{"formula": "rhombohedral ordered Sc₀.₈In₀.₂N", "sg": "No. 166", "case": "ε_biax = -1.5% in the (0001) plane", "xc": "GGA-PBEsol", "energy relative to the unstrained cell [meV/atom]": 8.124, "mean in-plane stress, positive in tension [GPa]": -7.504}
{"formula": "NiAs-type SnCu", "sg": "No. 194", "case": "-0.5% [0001] uniaxial strain", "xc": "DFT-LDA", "volume [Å³/atom]": 17.9, "experiment": "unstrained SnCu (P63/mmc): volume 19.33 Å³/atom (diffraction)"}
{"formula": "orthorhombic AlBN₂", "sg": "No. 25", "case": "under 1 GPa", "xc": "r2SCAN+D3(BJ)", "longest distance from N to its first shell of neighbours [Å]": 1.741, "change in volume [%]": -3.013}
{"formula": "monoclinic Hg₇SeSTe₅", "sg": "No. 8", "case": "ε_biax = +0.75% in the (001) plane", "xc": "PET-OMAD-S (machine-learned potential)", "volume [Å³/atom]": 32.5}